First-principles data

Compound	Space group	experiment	Method	Density of states within about 0.2 eV of the Fermi level [states/eV per atom]	Spin polarisation near the Fermi level [%]	Largest spin moment on one atom [μB]
EuCuAs	I4₁md, tetragonal	EuCuAs (hexagonal BeZrSi-type, P63/mmc): ordered moment = 6.95 μB (for Eu, 1.5 K, powder neutron diffraction)	DFT (PBEsol)	1.745	98.02	6.528